DFT results

Formula  Space group  Case  Theory  Result  experiment
monoclinic GaAl₃N₄  #6  -  evGW0  calculated bandgap 5.8 eV  Al0.75Ga0.25N (alloy, wurtzite, P63mc): band gap 5.25 eV (film, 300 K, deep-UV photoluminescence)
cubic CaNb₃₁N₃₂  #221  -  r2SCAN  net spin moment 0.0 μB/atom  -
monoclinic Cu₄Al₇SbO₁₆  #10  -  r2SCAN+U  formation energy from the elements -2.4 eV per atom  -
Cu2ZrSeS2  C2/m  -  r2SCAN  formation energy from the elements -1.0 eV per atom  -
hexagonal Gd₂Tl  #194  (101̄0) surface  r2SCAN  surface energy σ 1.0 J/m²  -
orthorhombic Sc₃AgS  #62  -  r2SCAN  density 4.44 g/cc; decomposition energy ΔE_d (compound minus competing phases) 27 meV per atom; cohesive energy 4.53 eV per atom; total DOS at the Fermi energy 0.58 per eV per atom  -
osbornite (TiN)  -  -  LDA  formation energy from the elements -2.1 eV per atom  formation enthalpy -1.752 eV/atom (fcc)
antiperovskite Ca₃BiN  #221  (110) surface  r2SCAN  E_vac − E_VBM 2.0 eV  -
β-MgMoO₄  -  -  HSE06  HSE06 Raman shift of the most intense line above 50 cm⁻¹ 1004 cm-1; HSE06-calculated scattering efficiency S of the strongest Raman band above 50 cm⁻¹ 66.3 10⁻⁹ per cm and steradian; HSE06-calculated total Raman efficiency S_tot for shifts above 50 cm⁻¹ without LO lines 405.1 10⁻⁹ per cm and steradian; integrated intensity of the strongest Raman mode normalized to the total spectral area, calculated with HSE06 16 %; highest Γ-point phonon frequency without LO–TO splitting (HSE06) 1018 cm-1  -
LaAgBi2  P4/nmm  -  r2SCAN+rVV10  net spin moment 0.0 μB/atom  -
Al2TeS5  P1  -  HSE06  calculated minimum direct energy gap 2.82 eV  -
L21 ScAu₂In  -  -  r2SCAN+rVV10  mean atomic volume 19 Å^3/atom  volume 18.73 Å³/atom (diffraction)
cubic Zn₃N₂  -  interstitial oxygen atom  r2SCAN  binding energy E_b of one inserted O atom 0.36 eV; V(host + one O atom) − V(host) 7.4 Å3; net spin moment change of the simulation cell after inserting one oxygen atom 0.00 μB  -
L12 CoPd₃  -  (211) surface  r2SCAN  electron work function 4.7 eV  -
Fe3GaSi2  P212121  -  r2SCAN  density 6.99 g/cc; decomposition energy ΔE_d (compound minus competing phases) 69 meV per atom; cohesive energy 4.52 eV per atom; total DOS at the Fermi energy 0.47 per eV per atom  -
Hg2GeSe4  I-4  -  HSE06  calculated minimum direct energy gap 1.24 eV  band gap 1.17 eV (powder, UV-vis diffuse reflectance)